Relaxed structures from a DFT study of W on Ba's site in BaTiO3 (P4mm)

They can include metastable forms and reference structures, such as a clean host or a free molecule. Learned potentials proposed many of the starting structures, and made any amorphous part.

A periodic cell (Ba11O36Ti12W, charge +2, atomic moments summing to 1.9 μB), relaxed in r2SCAN with forces of up to 0.19 eV/Å left:
60
Lattice="-3.972 -7.944 -4.1134 3.972 -7.944 4.1134 -7.944 3.972 4.1134" pbc="T T T"
Ti -5.863 -5.995 -2.183
O -5.977 -7.942 -2.016
O -7.989 -5.966 -1.974
O -3.989 -9.976 -1.911
O -3.994 -5.91 -1.932
O -1.998 -7.948 -1.808
Ba -7.926 -3.978 -0.052
Ba -3.989 -7.914 -0.006
Ba -3.964 -3.969 -0.021
O -1.989 -13.82 0.133
O -1.991 -9.951 0.121
O -5.987 -9.872 0.118
O -5.978 -5.985 0.141
O -1.98 -5.939 0.117
O -10.28 -5.495 0.1
O -1.963 -2.057 0.13
O -5.955 -1.951 0.12
Ti -5.904 -9.839 1.923
Ti -5.997 -5.92 1.948
Ti -9.973 -2.116 1.942
Ti -5.917 -2.008 1.937
Ti -1.905 -1.934 1.929
Ti -1.98 -9.93 1.956
Ti -2.026 -5.959 1.952
O -8.022 -5.938 2.028
Ti -10.011 -5.833 1.959
O -8.047 -2.007 2.01
O -1.974 -11.872 2.141
O -4.005 -9.924 2.133
O 0.065 -9.856 2.111
O -1.994 -7.957 2.101
O -3.992 -5.972 2.098
O 0.075 -6.043 2.115
O -5.987 -3.976 2.078
O -1.964 -4.017 2.136
O -4.019 -1.979 2.095
O -7.889 -10.099 2.227
O -6.014 -7.966 2.178
O -6.01 0.011 2.169
O 2.379 -7.948 2.463
Ba -3.963 -3.965 3.999
Ba 0.082 -7.962 4.081
Ba -7.961 -7.948 4.092
Ba -3.972 -7.945 4.088
Ba -7.945 -3.961 4.097
Ba 0.003 -3.977 4.09
Ba -7.957 -0.007 4.088
Ba -3.988 0.004 4.084
O -6.269 -10.374 4.202
O -1.978 -6.023 4.206
O -5.939 -5.881 4.263
O -5.932 -2.06 4.273
Ti -1.901 -6.057 6.014
O -5.934 -7.924 6.13
Ti -5.982 -6.031 6.096
Ti -5.996 -1.916 6.107
O -5.935 -0.005 6.133
O -2.049 -3.98 6.155
O -3.919 -5.804 6.32
W -3.656 -3.991 7.312

A periodic cell (Ba11O36Ti12W, charge +2, atomic moments summing to 1.9 μB), relaxed in r2SCAN with forces of up to 0.16 eV/Å left:
60
Lattice="-3.972 -7.944 -4.1134 3.972 -7.944 4.1134 -7.944 3.972 4.1134" pbc="T T T"
Ti -5.787 -6.023 -2.129
O -1.956 -11.976 -1.953
O -1.945 -3.934 -1.962
O -3.923 -9.965 -1.913
O -3.907 -5.963 -1.896
O -5.95 -7.96 -1.777
Ba -3.932 -7.96 0.031
Ba -7.964 -4.017 -0.029
Ba -3.976 -3.973 -0.009
O -9.918 -6.037 0.141
O -5.934 -5.958 0.111
O -1.937 -5.984 0.118
O -5.955 -2.026 0.092
O -1.646 -1.523 0.088
O -5.955 -10.045 0.202
O -1.957 -9.945 0.151
Ti -9.999 -5.905 1.938
Ti -2.019 -5.879 1.932
Ti -9.941 -2.07 1.941
Ti -6.007 -2.019 1.935
Ti -1.918 -1.83 1.935
O -1.946 -12.058 2.008
Ti -5.92 -9.911 2.021
Ti -1.965 -9.904 1.976
Ti -6.012 -5.958 1.951
O -1.945 -3.966 2.004
O -3.869 -1.957 2
O -4.006 -10.05 2.138
O 0.027 -9.948 2.139
O -5.981 -8.01 2.097
O -1.986 -8.018 2.131
O -7.897 -5.977 2.105
O -3.931 -5.979 2.098
O 0.041 -5.992 2.139
O -9.872 -3.988 2.115
O -5.936 -3.967 2.1
O -7.903 -1.992 2.093
O -6.002 0.038 2.069
O -6.335 -11.93 2.476
Ba -3.956 -3.949 3.977
Ba -7.963 -8.002 4.072
Ba -3.952 -7.948 4.075
Ba -0.007 -7.932 4.09
Ba -7.946 -3.982 4.079
Ba 0.025 -3.98 4.09
Ba -3.973 -0.012 4.096
Ba -7.963 0.055 4.07
O 2.351 -6.444 4.231
O -5.955 -6.008 4.182
O -5.949 -1.947 4.171
O -5.946 -9.88 4.264
O -2.014 -5.869 4.278
Ti -6.016 -6.063 5.997
Ti -6.036 -1.905 5.993
Ti -1.928 -6.011 6.113
O -0.037 -5.938 6.172
O -5.901 -3.976 6.15
O -4.04 -5.788 6.311
O -4.026 -2.168 6.316
W -4.305 -3.975 7.314

A periodic cell (Ba25O78Ti26W, charge +2, atomic moments summing to 1.9 μB), relaxed in r2SCAN with forces of up to 0.11 eV/Å left:
130
Lattice="11.9159 3.972 0 0 11.9159 -4.1134 3.972 0 12.3402" pbc="T T T"
O 5.946 13.884 -4.007
Ti 5.915 9.927 -2.151
Ti 1.919 10.01 -2.156
Ti 9.906 10.023 -2.17
Ti 9.999 14.061 -2.156
O 9.96 11.923 -2.104
O 8.038 13.918 -2.107
O 1.99 7.897 -1.984
O 5.963 7.92 -2.01
O 4.002 9.923 -1.992
O 7.978 9.916 -2.014
O 11.923 9.907 -2.004
O 2.021 11.914 -1.968
O 5.985 11.917 -1.999
O 11.941 13.873 -1.903
Ba 7.964 11.937 -0.062
Ba 3.966 3.966 -0.012
Ba 7.917 3.967 -0.03
Ba 3.963 7.934 -0.025
Ba 11.912 7.917 -0.017
Ba 7.938 7.95 -0.028
Ba 3.978 11.906 -0.021
Ba 11.914 11.911 -0.011
O 10.246 5.512 0.094
O 1.98 5.928 0.107
O 5.952 5.955 0.103
O 1.995 9.926 0.133
O 5.978 9.911 0.105
O 9.927 9.945 0.088
O 9.929 13.888 0.127
O 1.979 2.021 0.152
Ti 5.93 1.978 1.943
Ti 2.005 5.915 1.95
Ti 6 5.942 1.935
Ti 10.037 5.889 1.944
Ti 5.966 9.909 1.938
Ti 9.938 9.929 1.923
Ti 1.943 1.954 1.952
O 7.976 5.926 2.02
O 9.941 7.861 1.991
Ti 1.982 9.878 1.96
Ti 9.926 13.905 1.952
O 3.999 1.978 2.109
O 1.988 3.984 2.132
O 5.968 3.966 2.098
O 3.964 5.955 2.105
O 1.976 7.947 2.1
O 5.969 7.937 2.117
O 3.982 9.917 2.104
O 7.944 9.906 2.103
O 11.892 9.912 2.104
O 5.967 11.916 2.082
O 9.916 11.894 2.108
O 11.9 13.903 2.121
O 11.94 5.974 2.209
O 9.941 3.977 2.312
Ba 3.967 11.906 3.99
Ba 3.974 3.957 4.074
Ba 7.937 3.974 4.095
Ba 11.943 3.976 4.141
Ba 3.991 7.914 4.067
Ba 7.963 7.93 4.059
Ba 11.915 7.949 4.093
Ba 7.955 11.899 4.056
Ba 11.893 11.876 4.056
O 5.983 1.989 4.22
O 5.971 5.956 4.24
O 9.923 5.984 4.248
O 9.911 9.907 4.237
O 13.891 13.861 4.204
O 1.998 1.99 4.255
O 5.921 9.994 4.288
O 13.9 9.953 4.252
O 9.919 13.891 4.25
Ti 13.814 13.799 6.016
Ti 5.963 1.953 6.053
Ti 5.966 5.907 6.083
Ti 13.901 5.927 6.082
Ti 9.926 5.96 6.077
Ti 5.995 9.873 6.12
Ti 9.97 9.929 6.08
Ti 13.934 9.865 6.088
Ti 9.904 13.88 6.081
O 3.984 1.999 6.218
O 7.932 1.99 6.235
O 5.951 3.984 6.238
O 9.917 3.978 6.228
O 13.894 3.989 6.239
O 3.964 5.968 6.23
O 7.922 5.981 6.236
O 11.902 5.98 6.231
O 5.9 7.995 6.228
O 9.891 7.973 6.246
O 13.896 7.973 6.221
O 7.867 10.021 6.241
O 11.895 9.95 6.224
O 9.928 11.918 6.225
O 11.926 13.906 6.246
O 3.898 10.105 6.327
O 13.918 11.962 6.28
O 5.555 11.895 6.584
W 15.557 15.872 7.311
Ba 3.979 3.979 8.198
Ba 7.922 3.965 8.204
Ba 11.881 3.975 8.188
Ba 7.929 7.948 8.216
Ba 3.967 7.988 8.215
Ba 11.879 7.963 8.194
Ba 7.895 11.9 8.234
Ba 11.886 11.906 8.223
O 5.946 5.958 8.349
O 13.895 5.987 8.316
O 9.924 9.942 8.345
O 13.902 9.908 8.332
O 14.23 14.364 8.32
O 5.919 1.897 8.411
O 9.923 5.945 8.354
O 5.945 9.88 8.385
Ti 13.809 6.05 10.136
Ti 5.97 2.022 10.242
Ti 5.901 6.026 10.196
Ti 9.854 5.953 10.188
O 5.9 3.882 10.338
O 9.9 3.932 10.342
O 13.952 3.96 10.273
O 7.948 5.92 10.335
O 3.91 1.781 10.446
O 7.886 1.887 10.352
O 11.941 5.923 10.362
O 13.933 7.883 10.372

A periodic cell (Ba11O36Ti12W, charge +3, atomic moments summing to 0.9 μB), relaxed in r2SCAN with forces of up to 0.24 eV/Å left:
60
Lattice="-3.972 -7.944 -4.1134 3.972 -7.944 4.1134 -7.944 3.972 4.1134" pbc="T T T"
O -1.962 -11.984 -1.964
O -1.936 -7.96 -2
O -1.942 -3.924 -1.991
O -3.929 -9.966 -1.936
Ti -5.784 -5.994 -1.867
O -5.963 -7.975 -1.764
O -3.904 -5.932 -1.835
Ba -0.039 -12 -0.03
Ba -3.923 -7.98 0.04
Ba -7.981 -4.001 -0.01
Ba -3.948 -3.933 0.017
O -9.903 -6.045 0.136
O -5.936 -5.951 0.053
O -1.921 -5.98 0.115
O -5.946 -2.021 0.079
O -1.725 -1.582 0.066
O -1.318 -14.667 0.167
O -5.947 -10.055 0.218
O -1.96 -9.957 0.152
Ti -10.025 -5.9 1.925
Ti -2.019 -5.881 1.924
Ti -9.95 -2.079 1.942
Ti -6.019 -1.994 1.92
Ti -1.934 -1.822 1.918
O -1.952 -12.074 2.007
Ti -5.899 -9.892 2.023
Ti -1.961 -9.895 1.981
Ti -6.024 -5.941 2.026
O -1.939 -3.982 2.012
O -3.882 -1.96 2.013
O -4.005 -10.046 2.147
O 0.036 -9.943 2.12
O -5.98 -8.003 2.092
O -1.976 -8.019 2.131
O -7.879 -5.984 2.096
O -3.933 -5.981 2.078
O 0.065 -6.008 2.149
O -5.945 -3.99 2.083
O -7.914 -1.991 2.068
O -6.01 0.042 2.061
O -6.384 -11.911 2.517
Ba -3.933 -3.945 3.928
Ba -3.948 -7.941 4.073
Ba 0.007 -7.92 4.108
Ba -7.965 -3.988 4.073
Ba 0.012 -3.971 4.09
O -5.978 -1.934 4.096
Ba -3.966 -0.018 4.106
Ba -7.989 0.086 4.058
O -5.948 -6 4.153
O -5.987 -9.882 4.263
O -2.02 -5.857 4.301
Ti -6.057 -1.877 5.887
Ti -6.029 -6.079 5.995
Ti -1.924 -6.009 6.127
O -5.876 -3.965 6.117
O -0.034 -5.936 6.178
O -4.059 -5.727 6.349
O -4.059 -2.159 6.252
W -4.335 -3.889 7.272

A periodic cell (Ba25O78Ti26W, charge +3, atomic moments summing to 0.9 μB), relaxed in r2SCAN with forces of up to 0.12 eV/Å left:
130
Lattice="11.9159 3.972 0 0 11.9159 -4.1134 3.972 0 12.3402" pbc="T T T"
Ti 5.896 9.947 -2.16
Ti 1.894 10.016 -2.165
Ti 9.883 10.027 -2.175
Ti 9.974 14.066 -2.176
O 9.941 11.91 -2.079
O 7.993 13.913 -2.073
O 1.981 7.896 -1.991
O 5.966 7.902 -2.031
O 3.998 9.92 -2
O 7.97 9.909 -2.022
O 11.921 9.902 -2.007
O 2.011 11.91 -1.973
O 5.972 11.911 -2.014
O 11.925 13.868 -1.934
Ba 7.947 11.935 -0.066
Ba 3.963 3.967 -0.01
Ba 7.943 3.987 -0.007
Ba 3.948 7.943 -0.038
Ba 11.891 7.902 0.002
Ba 7.926 7.957 -0.025
Ba 3.968 11.908 -0.041
Ba 11.905 11.908 -0.023
O 1.928 2.024 0.149
O 5.952 1.99 0.096
O 10.572 5.226 0.123
O 1.974 5.924 0.102
O 5.954 5.964 0.09
O 1.98 9.924 0.122
O 5.975 9.906 0.095
O 9.915 9.932 0.1
O 9.92 13.877 0.147
Ti 5.937 1.989 1.936
Ti 1.998 5.907 1.944
Ti 5.979 5.947 1.928
Ti 1.983 9.862 1.947
Ti 5.964 9.907 1.922
Ti 9.934 9.945 1.933
Ti 1.923 1.951 1.96
O 8.001 5.935 2.011
O 9.931 7.849 2.001
Ti 9.921 13.896 1.957
O 3.995 1.989 2.093
O 1.986 3.995 2.122
O 5.97 3.984 2.091
O 3.972 5.966 2.091
O 5.971 7.944 2.112
O 1.968 7.952 2.096
O 3.975 9.92 2.087
O 7.932 9.906 2.112
O 11.885 9.913 2.1
O 5.96 11.922 2.072
O 9.906 11.894 2.115
O 11.899 13.901 2.127
O 9.912 3.955 2.323
Ti 10.002 5.936 2.259
O 11.943 5.997 2.261
Ba 3.969 11.9 3.938
Ba 11.942 3.95 4.145
Ba 3.974 3.959 4.063
Ba 7.909 3.954 4.117
Ba 3.988 7.917 4.06
Ba 7.921 7.964 4.1
Ba 11.929 7.975 4.122
Ba 7.943 11.895 4.062
Ba 11.895 11.88 4.059
O 1.999 1.994 4.229
O 5.967 1.99 4.217
O 5.969 5.966 4.239
O 9.896 5.995 4.157
O 9.902 9.909 4.239
O 13.901 9.96 4.244
O 9.91 13.897 4.246
O 13.914 13.87 4.225
O 5.884 10.016 4.319
Ti 5.961 1.947 6.045
Ti 13.909 5.924 6.049
Ti 13.809 13.789 6.042
Ti 5.95 5.907 6.081
Ti 13.935 9.87 6.081
Ti 9.963 9.958 6.082
Ti 9.914 13.899 6.079
O 3.971 2.008 6.213
O 7.924 1.995 6.238
O 5.946 3.995 6.237
O 9.904 4.003 6.211
O 13.882 4.005 6.221
O 3.961 5.976 6.227
O 7.926 5.99 6.226
Ti 9.921 5.968 6.17
O 11.864 5.987 6.191
O 5.876 8.018 6.233
O 9.877 7.967 6.231
O 13.887 7.986 6.207
Ti 5.978 9.887 6.151
O 7.849 10.035 6.244
O 11.884 9.963 6.223
O 9.922 11.927 6.224
O 11.923 13.918 6.232
O 13.926 11.966 6.267
O 3.875 10.193 6.408
O 5.529 11.948 6.613
Ba 3.983 3.993 8.186
Ba 7.916 3.966 8.203
Ba 11.883 3.951 8.169
O 13.853 6.015 8.232
Ba 3.949 8 8.224
Ba 7.91 7.96 8.222
Ba 11.86 8 8.176
Ba 7.886 11.925 8.246
Ba 11.889 11.928 8.228
O 9.928 5.945 8.293
O 5.943 5.96 8.342
O 9.91 9.947 8.333
O 13.899 9.914 8.324
O 14.081 14.237 8.31
O 5.927 1.905 8.4
O 5.955 9.884 8.376
Ti 13.784 6.079 10.022
Ti 5.997 2.046 10.227
O 13.967 3.986 10.234
Ti 5.872 6.03 10.195
Ti 9.839 5.966 10.182
O 3.888 1.823 10.343
O 5.9 3.894 10.337
O 9.912 3.942 10.328
O 7.967 5.92 10.318
O 7.883 1.902 10.353
O 11.962 5.913 10.356
O 13.926 7.88 10.367
W 15.536 4.095 11.368
